DFT results

When rhombohedral Ca2Co3Zn [R-3m] (at the lattice parameters of Ca2Rh3Zn) is calculated with r²SCAN, the calculated band-gap energy is 0.00 eV.

When tetragonal HfZr2Pt4Bi4 [I-42m] (sheared by +3.38% between the [100] and [001] axes) is calculated with mBEEF, the calculated minimum vertical band gap is 0.531 eV.

We ran r²SCAN+rVV10 on monoclinic C6H8Cl2N2Pd [P2/c] (+1% equibiaxial strain in (010)) and found that its volume per atom is 11.4 Å³ per atom. Experiment gives unstrained C6H8Cl2N2Pd (P2/c) a volume of 11.60 Å³/atom (296 K, diffraction).

We ran PBEsol on TaRuCoAl [Pmmm] (on the lattice of TaRuCoCu) and found that its magnetization M is 0.00 Bohr magnetons per atom.